Simulation summary

We ran r²SCAN on CsRbMgCrH6 (space group P3m1) (spins ferromagnetic) and found that its net magnetization is 0.20 μB per atom. We ran GGA-PBEsol on Heusler MnFe<sub>2</sub>Si ((001) biaxial strain, ε = -1.5%) and found that its net magnetization is 0.75 μB per atom. As measured, unstrained MnFe2Si (Fm-3m) has a saturation moment per atom of 0.65 μB (magnetization). We ran BEEF-vdW on V<sub>3</sub>RuNi<sub>3</sub>Si<sub>5</sub> (space group R3m) and found that its net magnetization is 0.07 μB per atom. We ran r2SCAN+D3(BJ) on HfZrMoTiO<sub>8</sub> (space group P222) (uniaxial [010] strain of +0.8%) and found that its net magnetization is 0.17 μB per atom. We ran GGA-PBEsol on TiVMo<sub>2</sub>O<sub>6</sub> (space group R3) (remark: doubtful) and found that its net magnetization is 0.09 μB per atom. We ran HISS on cobalt metal (space group P4<sub>1</sub>32) (biaxially strained by -3.6% in the (001) plane, cell otherwise fixed) and found that its net magnetization is 1.83 μB per atom. As measured, unstrained Co (P63/mmc) has a saturation moment per atom of 1.72 μB (single crystal, Magnetization curves down to 2.4 K). We ran BEEF-vdW on Mn<sub>3</sub>Pt (space group P-4m2) and found that its net magnetization is 0.00 μB per atom. We ran GGA-PBEsol on Fe2Ni7 (space group P-31m) and found that its net magnetization is 1.06 μB per atom. When MoIr<sub>2</sub>Co (space group Ama2) (uniaxial [100] strain of +3%) is calculated with GGA-PBEsol, the net magnetization is 0.13 μB per atom. We ran optB86b-vdW on Mo<sub>2</sub>Co<sub>5</sub>Rh (space group Amm2) ((010) biaxial strain, ε = +3%) and found that its net magnetization is 0.24 μB per atom. When C<sub>12</sub>H<sub>14</sub>MnN<sub>4</sub>O<sub>14</sub> (space group P-1) (under 1.5 GPa) is calculated with r2SCAN+rVV10, the net magnetization is 0.11 μB per atom. We ran HSE on MgMnF<sub>6</sub> (space group Fm-3m) (magnetic ordering: 90° spiral) and found that its net magnetization is 0.00 μB per atom. When BaScCoO<sub>6</sub> (space group P312) is calculated with r²SCAN, the net magnetization is 0.44 μB per atom. We ran rVV10 on MnCo<sub>3</sub> (space group P-6m2) (remark: doubtful) and found that its net magnetization is 0.79 μB per atom. When Co0.75Mn0.25 (alloy, Fm-3m) is measured, the saturation moment per atom is 0.5 μB (magnetisation). We ran HSE on dicobalt boride (space group I4/mcm) (under 7.5 GPa) and found that its net magnetization is 0.97 μB per atom. Experiment gives Co2B (I4/mcm) a net moment of 0.54 μB/atom (at a low temperature, by magnetometry, on a single crystal). When Fe2CoPd9 (space group P4/mmm) (+2.25% shear strain between [001] and [100]) is calculated with optPBE-vdW, the net magnetization is 0.96 μB per atom. We ran GGA-PBEsol on La<sub>2</sub>NiSe<sub>4</sub> (space group Fmmm) and found that its net magnetization is 0.00 μB per atom. When Hf<sub>4</sub>VSSe<sub>9</sub> (space group P3m1) (cell parameters taken from Hf<sub>4</sub>ZrSSe<sub>9</sub>) is calculated with vdW-DF2, the net magnetization is 0.07 μB per atom. When lead ferrotantalate (space group P4/mmm) ((110) biaxial strain, ε = -2.4%) is calculated with HSE (remark: not the ground state), the net magnetization is 0.50 μB per atom. We ran AM05 on UCu<sub>2</sub>P<sub>2</sub> (space group P-3m1) ((10-10) biaxial strain, ε = +2.25%) and found that its net magnetization is 0.40 μB per atom. When UWB4 (space group Cmmm) (+3% biaxial strain in the (001) plane) is calculated with BLYP (remark: doubtful), the net magnetization is 0.13 μB per atom. When La2NiSnO6 (space group P4/mmm) (at 6 GPa) is calculated with HSEsol, the net magnetization is 0.20 μB per atom. When Ti2Co3Cu (space group R-3m) is calculated with DFT-LDA, the net magnetization is 0.25 μB per atom. We ran rVV10+SOC on uranium nitride bromide (space group P4/nmm) and found that its net magnetization is 0.57 μB per atom. When NpNi2 (space group Fd-3m) is calculated with r2SCAN+SOC, the net magnetization is 1.24 μB per atom. Measurements on it find a saturation moment per atom of 0.333 μB (cubic Laves phase (MgCu2 type), magnetization). When Ca2RuO4 (space group Cmce) (at 4 GPa) is calculated with HSE, the net magnetization is 0.29 μB per atom. When Mn<sub>2</sub>NiMoO<sub>6</sub> (space group R3) is calculated with GGA-PBEsol (remark: doubtful), the net magnetization is 0.72 μB per atom. We ran HSEsol on FeRh<sub>7</sub> (space group I4/mmm) and found that its net magnetization is 0.55 μB per atom. When MgMnSe2 (space group P-4m2) (+2% biaxial strain in the (001) plane) is calculated with PBEsol+SOC, the net magnetization is 1.25 μB per atom. We ran r2SCAN+rVV10 on Ba<sub>2</sub>CrNbO<sub>6</sub> (space group Fm-3m) (uniaxial strain ∥ [111]: +1.6%, transverse dimensions constant) (remark: not the ground state) and found that its net magnetization is 0.30 μB per atom. When Li<sub>3</sub>Dy (space group Fm-3m) (cell parameters taken from Mg<sub>3</sub>Dy) is calculated with GGA-PBEsol, the net magnetization is 1.22 μB per atom. When KPuCO<sub>5</sub> (space group P6<sub>3</sub>/mmc) is calculated with HSE, the net magnetization is 0.38 μB per atom.